Calculated properties

Q: What does DFT (PBEsol) give for rhombohedral Ca₃S₂F₂ in R-3m?
A: The enthalpy of formation is -2.94 eV atom⁻¹.

Q: What does DFT (PBE) give for orthorhombic Au₄Ca₃ in Immm?
A: The enthalpy of formation is -0.77 eV atom⁻¹.

Q: What does DFT (PBE) give for tetragonal Cu₉Cs₂Te₂Se₅ in I4mm?
A: The enthalpy of formation is -0.33 eV atom⁻¹.

Task: estimate the DFT (r2SCAN) result for monoclinic BiCsO₂ in C2/c.
Answer: enthalpy of formation -1.45 eV atom⁻¹

Q: What does DFT (r2SCAN) give for SrHF in P42/mmc?
A: The enthalpy of formation is -2.43 eV atom⁻¹.

Task: estimate the DFT (r2SCAN) result for monoclinic AgLi₅O₃ in P2₁/m.
Answer: enthalpy of formation -1.66 eV atom⁻¹

Task: estimate the r2SCAN+rVV10 result for orthorhombic Ni₂BaGeSi in Amm2.
Answer: enthalpy of formation -0.56 eV atom⁻¹

Task: estimate the r2SCAN+rVV10 result for 1T-tantalum(IV) selenide.
Answer: enthalpy of formation -0.91 eV atom⁻¹

Task: estimate the DFT (PBE) result for B2 PdCu in Pm-3m.
Answer: enthalpy of formation -0.12 eV atom⁻¹
Experimentally, it has a formation enthalpy of -25.3 kJ/mol.

Task: estimate the r2SCAN+rVV10 result for rhombohedral HgMgO₂ in R-3m.
Answer: enthalpy of formation -1.74 eV atom⁻¹

Task: estimate the r2SCAN+rVV10 result for tetragonal GdCsTe₄ in P4/nbm.
Answer: enthalpy of formation -1.13 eV atom⁻¹

Task: estimate the DFT (PBE) result for cubic Co₃As in Pm-3m (spin polarisation off).
Answer: enthalpy of formation -0.01 eV atom⁻¹

Q: What does DFT (r2SCAN) give for tetragonal Rh₂USi₂ in I4/mmm?
A: The enthalpy of formation is -0.98 eV atom⁻¹.

Task: estimate the DFT (r2SCAN) result for tetragonal SrAs₄ in P4₁2₁2.
Answer: enthalpy of formation -0.50 eV atom⁻¹

Task: estimate the DFT (PBE) result for CeRe2 in Fd-3m.
Answer: enthalpy of formation -0.02 eV atom⁻¹

Q: What does DFT (r2SCAN) give for orthorhombic IrGeAs in Pmn2₁?
A: The enthalpy of formation is -0.41 eV atom⁻¹.

Q: What does DFT (r2SCAN) give for hexagonal Cd₅Ti₄N₃ in P6₃/mmc?
A: The enthalpy of formation is -1.02 eV atom⁻¹.

Q: What does r2SCAN+rVV10 give for YNiBi in P4/nmm?
A: The enthalpy of formation is -0.62 eV atom⁻¹.

Task: estimate the optB86b-vdW result for rhombohedral TaTeSe in R3m.
Answer: enthalpy of formation -0.55 eV atom⁻¹

Task: estimate the r2SCAN+rVV10 result for tetragonal Zr₂KTeS₃ in I4/mmm.
Answer: enthalpy of formation -1.59 eV atom⁻¹

Task: estimate the DFT (r2SCAN) result for orthorhombic Sc₃CaGe₄ in Pmm2.
Answer: enthalpy of formation -0.80 eV atom⁻¹

Task: estimate the DFT (r2SCAN) result for HgMoO4 in C2/c.
Answer: enthalpy of formation -1.58 eV atom⁻¹

Task: estimate the r2SCAN+rVV10 result for tetragonal Sr₂O₃ in P4/mmm.
Answer: enthalpy of formation -2.44 eV atom⁻¹

Task: estimate the r2SCAN+rVV10 result for rhombohedral Rh₂CuTlSe₄ in R3m.
Answer: enthalpy of formation -0.40 eV atom⁻¹